When kesterite CZTS is calculated with PBE, the computed maximum bandgap in the neighbourhood of the Fermi energy is 0.278 eV and the computed ε(lowest unoccupied) − ε(highest occupied) is 0.202 eV. When ordered W0.75Mo0.25S2 (space group #187) is calculated with PBE0@PBE, the computed maximum bandgap in the neighbourhood of the Fermi energy is 2.050 eV and the computed ε(lowest unoccupied) − ε(highest occupied) is 2.050 eV. When W0.75Mo0.25S2 (alloy, P63/mmc) is measured, the band gap is 2.27 eV (1 layer, 300 K, scanning tunnelling spectroscopy).